{"compound": "aluminum antimonate (AlSbO4)", "space_group": "P3_121", "system": "at 6 GPa", "method": "DFT (PBE)", "volume [Å^3/atom]": 13.3}
{"compound": "tungsten dinitride (WN2)", "space_group": "P6_3/mmc", "system": "ε_[0001] = +1.2%, uniaxial", "method": "DFT (PBE)", "min. optical phonon freq. at Γ (imag. as negative) [1/cm]": 121.4, "mean clamped-ion dielectric constant": 14.21, "orientationally averaged refractive index in the long-wavelength limit": 3.770}
{"compound": "O2PbSeTi", "space_group": "P4/mmm", "method": "MACE-MPA-0 (machine-learned potential)", "remark": "without LO-TO splitting", "highest phonon wavenumber at q = 0 (without LO–TO splitting) [1/cm]": 340}
{"compound": "silver lithium oxide AgLiO", "space_group": "P4/mmm", "method": "DFT (PBEsol)", "elastic constant C33 [GPa]": 367.0, "elastic constant C44 [GPa]": 17.22, "VRH Poisson's ratio": 0.309, "isotropic aggregate V_P [km s⁻¹]": 4.735, "transverse wave speed c_T in a polycrystalline solid [km s⁻¹]": 2.487, "θ_D from the mean sound velocity [K]": 363.0}
{"compound": "tin disulfide (SnS2)", "space_group": "I-42d", "method": "r2SCAN+rVV10", "total energy with respect to the P63mc structure [meV per atom]": 112.4}
{"compound": "AgK2S4Sb", "space_group": "Fddd", "method": "r2SCAN+rVV10", "hole effective mass m_h* harmonically averaged over directions [m0]": 1.558}
{"compound": "AsCa2Rb2Sb", "space_group": "P4mm", "method": "DFT (PBEsol)", "K_0 [GPa]": 20}
{"compound": "luzonite-type Ga3InN4", "method": "PBE0", "calculated E_g [eV]": 2.91, "measured": "In0.25Ga0.75N (alloy, wurtzite, P63mc): band gap 2.71 eV (film, spectroscopic ellipsometry)"}
{"compound": "Nb2Ru3 intermetallic", "space_group": "R-3m", "system": "at the lattice parameters of Mo2Ru3", "method": "revTPSS", "electronic density of states near the Fermi level (within about 0.2 eV) [states/eV per atom]": 1.044}
{"compound": "SnF2Br2", "space_group": "Cmmm", "method": "GLLB-SC", "CBM effective mass [m0]": 0.47}
{"compound": "Pb6HgZnSe8", "space_group": "P2/m", "method": "DFT (PBE)", "volume [Å^3/atom]": 29.5}
{"compound": "BaPbO3", "space_group": "Imma", "system": "started as Imma", "method": "DFT (PBE)", "volume [Å^3/atom]": 17.0, "measured": "volume 15.44 Å³/atom (diffraction)"}
{"compound": "GeSi4", "space_group": "R-3m", "system": "+0.75% uniaxial strain along [1-100]", "method": "optB88-vdW", "calculated minimum vertical band gap [eV]": 1.171}
{"compound": "niobium tungsten carbide Nb3WC2", "space_group": "Cm", "method": "PET-OMat-S (machine-learned potential)", "K_0 [GPa]": 230}
{"compound": "CLi6S", "space_group": "P-6m2", "method": "SevenNet-l3i5 (machine-learned potential)", "remark": "without LO-TO splitting", "highest phonon wavenumber at q = 0 (without LO–TO splitting) [1/cm]": 612}
{"compound": "barium scandium tin oxide BaSc2SnO6", "space_group": "R32", "method": "DFT (PBEsol)", "formation energy from the elements [eV/atom]": -2.77}